- HoNiAl2 (Cmcm): DFT (r2SCAN) density 6.63 g cm⁻³, energy relative to competing phases -33 meV atom⁻¹, DOS at E<sub>F</sub> 0.39 per eV per atom
- AgTe<sub>2</sub>Y (P3m1): hybrid DFT (HSE06) calculated E<sub>g</sub> (direct) 2.48 eV, density 5.86 g cm⁻³, energy relative to competing phases 11 meV atom⁻¹ [lab value: density 6.6 g/cm³ (trigonal, CuScS2 type, X-ray)]
- C<sub>2</sub>N<sub>2</sub>S (Fmm2): r2SCAN+D4 E<sub>f</sub> 0.66 eV/atom
- Cu2HgSiS4 (I-42m): HSE06 with spin-orbit coupling calculated band gap 1.73 eV
- BaSrTc2O6 (P4/mmm): hybrid DFT (HSE06) largest atom-resolved magnetic moment 1.60 μ_B, min(E<sub>non</sub>-FM) − E<sub>FM</sub> -389 meV per magnetic atom
- BaCuScTe<sub>3</sub> (Cmcm): HSEsol total magnetic moment per atom 0.00 μB per atom
- CsNaFePO5 (P21/m): a learned potential, on a structure that the potential relaxed and DFT didn't MLIP-relaxed volume (no DFT relaxation) 16.86 Å³ per atom, formation energy from a machine-learning potential on its own relaxed structure without DFT relaxation -2.278 eV/atom, ML-potential decomposition energy (negative if stable, structure relaxed by the potential and not by DFT) 48 meV atom⁻¹
- Co8O(PO4)4Cl3 (P1): hybrid DFT (HSE06) calculated E<sub>g</sub> (direct) 2.67 eV, density 3.97 g cm⁻³
- ThIrSb (F-43m): DFT (r2SCAN) total magnetic moment per atom 0.00 μB per atom
- CoLaSb<sub>2</sub> (P4/nmm): DFT (PBE) density 7.45 g cm⁻³, energy relative to competing phases 43 meV atom⁻¹, atomisation energy per atom 4.32 eV/atom, DOS at E<sub>F</sub> 0.61 per eV per atom
- As<sub>2</sub>CuKTi (I-4m2): r2SCANh calculated band gap 1.09 eV
- Ba3Mn5O8 (P1): r2SCAN+U mean atomic volume 16.4 Å³ per atom
- LiLu<sub>2</sub>O<sub>6</sub>Sb (P1): hybrid DFT (HSE06) calculated band gap 5.25 eV
- HfO<sub>2</sub> (P4<sub>2</sub>/m): hybrid DFT (HSE06) calculated E<sub>g</sub> (direct) 6.42 eV [lab value: HfO2 (monoclinic, P21/c): smallest direct gap 5.61 eV (powder, 300 K, diffuse reflectance)]
- MnS<sub>2</sub>V (R3m): r2SCAN+rVV10 largest atom-resolved magnetic moment 3.91 μ_B, magnetization 0.00 T, min(E<sub>non</sub>-FM) − E<sub>FM</sub> -259 meV per magnetic atom
- AcCdInO<sub>4</sub> (Pnma): PET-MAD, harmonic, on a structure that the potential relaxed and DFT didn't lowest zone-center optical phonon frequency (MLIP, imaginary shown as negative) 38 cm⁻¹, maximum phonon frequency at Γ from a machine-learned interatomic potential (no NAC) 567 cm⁻¹, lowest phonon frequency at cell-doubling wavevectors from a machine-learning potential (negative if imaginary) 24 cm⁻¹, MLIP minimum phonon frequency ω<sub>min</sub> (negative if imaginary, otherwise 0) 0 cm⁻¹, phonon ω<sub>max</sub> (MLIP) 576 cm⁻¹, mean phonon frequency ⟨ω⟩ (MLIP) 263 cm⁻¹
- CaIn2S4 (R-3m): hybrid DFT (HSE06) total magnetic moment per atom 0.00 μB per atom
- YbCo6Ge6 (P6/mmm): DFT (r2SCAN) (remark: the magnetic order is undecided) largest atom-resolved magnetic moment 0.67 μ_B, magnetization 0.03 T, absolute value of the spin polarization at E<sub>F</sub> 48 %, min(E<sub>non</sub>-FM) − E<sub>FM</sub> -2 meV per magnetic atom
- C<sub>2</sub>KO<sub>6</sub>Yb (C2/c): DFT (r2SCAN) density 4.35 g cm⁻³, energy relative to competing phases -103 meV atom⁻¹, atomisation energy per atom 5.71 eV/atom
- FeSc2O4 (I41/amd): r2SCAN+U E<sub>f</sub> -3.19 eV/atom
- GaInNa<sub>2</sub>Te<sub>4</sub> (I-4): DFT (r2SCAN) density 4.26 g cm⁻³, atomisation energy per atom 2.79 eV/atom
- FeK<sub>4</sub>MgSe<sub>4</sub> (I222): DFT (r2SCAN) density 3.04 g cm⁻³, energy relative to competing phases 31 meV atom⁻¹, atomisation energy per atom 3.22 eV/atom
- ClNiO<sub>3</sub>Sr<sub>2</sub> (P4/nmm): DFT (r2SCAN) (remark: the magnetic order is undecided) total magnetic moment per atom 0.14 μB per atom
- MgN<sub>2</sub>Ti (R-3m): DFT (PBE) density 4.19 g cm⁻³, energy relative to competing phases -120 meV atom⁻¹, atomisation energy per atom 5.64 eV/atom
- RbSb (P2<sub>1</sub>/c): r2SCAN+rVV10 density 4.16 g cm⁻³, energy relative to competing phases -44 meV atom⁻¹, atomisation energy per atom 2.38 eV/atom [lab value: RbSb (P212121): density 4.08 g/cm³ (X-ray)]
- CsF<sub>3</sub>O<sub>3</sub>Ru (R3): r2SCAN+rVV10 mean atomic volume 16.4 Å³ per atom
- CuF<sub>5</sub>K<sub>3</sub> (C2/c): DFT (r2SCAN) E<sub>f</sub> -2.57 eV/atom
- Ca (P6/mmm): DFT (r2SCAN) total magnetic moment per atom 0.00 μB per atom
- CrMn<sub>2</sub>O<sub>6</sub>Rb (C2/m): DFT (r2SCAN) density 4.76 g cm⁻³, energy relative to competing phases -3 meV atom⁻¹, atomisation energy per atom 4.94 eV/atom
- Tl2AgTaTe4 (I-42m): r2SCAN+rVV10 density 7.93 g cm⁻³, atomisation energy per atom 3.58 eV/atom
- Br<sub>3</sub>Cl<sub>3</sub>Ra<sub>2</sub>Sn (P2<sub>1</sub>/c): HSEsol mean atomic volume 31.1 Å³ per atom
- Fe<sub>2</sub>NaO<sub>6</sub>Ti (C2): DFT (r2SCAN) calculated band gap 0.79 eV